DFT results

[DFT (r2SCAN)] LaMnCoSi2 [No. 119]: average volume per atom = 17.2 A^3/atom
[r2SCAN+rVV10] TeSe [No. 70]: average volume per atom = 41.2 A^3/atom
[r2SCAN+rVV10] Fr2Cr3Se6 [No. 12]: average volume per atom = 27.5 A^3/atom
[DFT (r2SCAN)] CoPd8 [No. 139]: average volume per atom = 14.6 A^3/atom
[DFT (r2SCAN)] Ac2CuO4 [I4/mmm]: average volume per atom = 15.8 A^3/atom
[DFT (r2SCAN)] Y3RhIr2Zn3 [No. 189]: average volume per atom = 18.8 A^3/atom
[DFT (r2SCAN)] ScIr2Si4 [No. 62]: average volume per atom = 15.0 A^3/atom
[r2SCAN+rVV10] C5H6AuCl2N11 [P-1]: average volume per atom = 12.4 A^3/atom; vs experiment: volume = 12.93 Å³/atom (150 K, diffraction)